Computed values

When SmBiW2O9 [No. 62] (with r2SCAN cell and atomic positions) is calculated with LC-ωPBE (remark: 4f levels left out), the computed E_gap is 9.45 eV. When hauerite (MnS2) [Pa-3] is calculated with DFT-PBE (remark: in its own antiferromagnetic order), the magnetization M is 0.00 μB per atom. We ran revPBE+D3 on beta-Ge3N4 and found that its cell length a is 8.075 Å and its unit cell dimension c is 3.096 Å. When it is measured, a = 8.038, c = 3.074 Å (powder). When Tl3AsSe3 [R3m] is calculated with r2SCAN0, the cell volume per atom is 30.2 A^3/atom. When it is measured, the volume is 28.50 Å³/atom (diffraction). We ran PBE0 on orthorhombic SiSe2 (using the r2SCAN-rVV10 relaxed structure) and found that its computed Eg^dir is 3.57 eV. When weissbergite (TlSbS2) [P-1] is calculated with r2SCAN0, the electronic contribution to the dielectric constant is 7.17. Measurements on it find an electronic permittivity of 10.732 (300 K, refractive index dispersion). When Heusler Co2MnGe is calculated with PBE0, the cell length a is 5.863 Å. Experimentally, it has a = 5.748 Å (300 K, synchrotron anomalous X-ray powder diffraction). When CeCu2Si2 [I4/mmm] is calculated with vdW-DF-cx, the cell length a is 4.054 Å and the unit cell dimension c is 9.732 Å. In experiments on it, a = 4.1, c = 9.924 Å (ThCr2Si2 type, powder, 300 K, X-ray diffraction). We ran B3LYP on portlandite Ca(OH)2 (remark: without LO-TO splitting) and found that its maximum zone-center phonon frequency (no LO-TO splitting) is 3832 cm^-1. Measurements on Ca(OH)2 (P-3m1) find a highest zone-centre phonon of 3645 cm⁻¹ (brucite type, powder, infrared spectroscopy). We ran r2SCAN0 on Cs2AgBiBr6 [Fm-3m] and found that its bulk modulus B is 24 GPa. In experiments on it, the bulk modulus is 27.3 GPa. When C15 YAl2 is calculated with DFT-HSE06, the cell volume per atom is 20.2 A^3/atom. We ran r2SCAN0 on WB4 [No. 194] and found that its elastic stiffness c33 is 1081 GPa, its elastic stiffness c44 is 188 GPa and its elastic stiffness c66 is 232 GPa.